DFT results

zircon-type hafnium orthosilicate, +1.5% biaxial strain in the (001) plane / OFR2 / volume 10.9 Å³/atom [experiment: unstrained HfSiO4 (I41/amd): volume = 10.73 Å³/atom (diffraction)]
BClBrI (P21/m, #11), at 2 GPa / RS-DDH / theoretical band gap 5.18 eV
K2PbBr4 (C2/m) / G0W0+BSE / binding energy of the lowest direct exciton 0.726 eV / energy of the lowest bright exciton 3.771 eV / refractive index at 589 nm with excitons 1.990
indium aluminum antimonide In4AlSb5 (R3m, #160) / PBEsol (remark: doubtful: two programs disagree under PBEsol) / lattice thermal conductivity along the c axis at 300 K 7.368 W/(m K)
intermetallic La2PdCu (P4/mmm, #123) / MGGAC / density of states within about 0.2 eV of the Fermi level 1.040 states/eV per atom / mean Fermi velocity 3.759 10⁵ m/s
NbTi2C2N (P3m1) / r2SCAN / density 6.064 g/cm³ / mean distance to the nearest neighbour 2.153 Å / lattice constant a 3.085 Å / lattice constant c 7.533 Å / mean distance from the Nb site to its 6 nearest neighbours 2.203 Å
beryllium copper bromide BeCu2Br4 (I-42m, #121) / r2SCAN / lattice constant a 5.669 Å / lattice constant c 10.37 Å / density 4.540 g/cm³ / mean distance to the nearest neighbour 2.269 Å
trirutile zinc tantalate, -1.5% uniaxial strain along [001] / r2SCAN / energy relative to the unstrained cell 2.412 meV/atom / uniaxial stress, positive in tension -4.518 GPa
LaHBrI (R3m), at 1.5 GPa / r2SCAN+D3(BJ) (remark: without LO-TO splitting) / highest zone-center phonon 986 cm-1
Ga2TeSe (R-3m) / optB86b-vdW (remark: doubtful: it includes the strain energy of another functional's geometry) / formation energy -0.29 eV/atom
Ta2VSiC4 (P3m1, #156) / PBEsol / volume 12.4 Å³/atom
RuAl2 (I4/mmm) / r2SCAN / lattice constant a 3.122 Å / lattice constant c 8.437 Å / density 6.262 g/cm³ / mean distance to the nearest neighbour 2.584 Å / mean distance from Ru to its 14 nearest neighbours 2.779 Å [experiment: RuAl2 (Fddd): density = 6.206 g/cm³ (X-ray)]
intermetallic VCr2 (C2/m, #12) / PBEsol / lowest optical phonon at the zone centre (negative if imaginary) 234.4 cm⁻¹
aluminum tantalum germanide AlTaGe (P4/nmm, #129), on the lattice of MgTaGe / r2SCAN+SOC / density of states within about 0.2 eV of the Fermi level 0.462 states/eV per atom
Co8Si3Ge (Pm-3m, #221) / PBEsol / density of states within about 0.4 eV of the Fermi level 1.481 states/eV per atom / highest zone-centre vibration of the computed cell 432.9 cm⁻¹ / energy of mixing from Co2Si and Co2Ge in the Fm-3m structure 0.815 meV/atom
lithium barium phosphide Li2BaP2 (I4/mmm, #139) / HSE06 / theoretical smallest direct gap 0.911 eV
intermetallic AlMo5 (Cmmm, #65) / PET-OMat-S (machine-learned potential) / shear modulus (Hill average) 80.63 GPa / Young's modulus (Hill average) 214.5 GPa / Poisson's ratio (Hill average) 0.330 / longitudinal speed of sound in a polycrystal 5.948 km/s / transverse speed of sound in a polycrystal 2.996 km/s / elastic Debye temperature 400.2 K
intermetallic Hf4Nb4ZnIn (Cmmm, #65) / r2SCAN / lowest optical phonon at the zone centre (negative if imaginary) 72.77 cm⁻¹
intermetallic HfRhIrSn (F-43m, #216) / HISS (remark: doubtful: the cell is unstable against strain in DFT) / elastic constant C11 54.99 GPa / elastic constant C12 305.3 GPa / elastic constant C44 78.88 GPa
Hf2ZrS4Te2 (P3m1, #156) / rVV10 (remark: without LO-TO splitting) / highest zone-center phonon 300 cm-1
yttrium sodium sulfide YNaS2 (P2/m, #10) / PBEsol / highest zone-centre vibration of the computed cell 292.3 cm⁻¹
La2PTe (P4/mmm) / PBEsol / lowest optical phonon at the zone centre (negative if imaginary) 64.68 cm⁻¹ / resistivity from phonons at 300 K (in the basal plane) 20.42 μΩ cm / resistivity from phonons at 300 K (along c) 24.12 μΩ cm / electron-phonon coupling constant λ 0.263 / electrons' mean free path at 300 K 9.759 nm
intermetallic CaHfGa (P4/nmm, #129) / HSE06 / density of states within about 0.2 eV of the Fermi level 0.367 states/eV per atom / shear modulus (Hill average) 27.54 GPa / Young's modulus (Hill average) 70.11 GPa / elastic constant C11 110.3 GPa / elastic constant C12 6.85 GPa / elastic constant C13 38.04 GPa
intermetallic LaAg2Pt3 (Cmmm, #65) / MACE-MPA-0 (machine-learned potential) (remark: without LO-TO splitting) / highest zone-center phonon 221 cm-1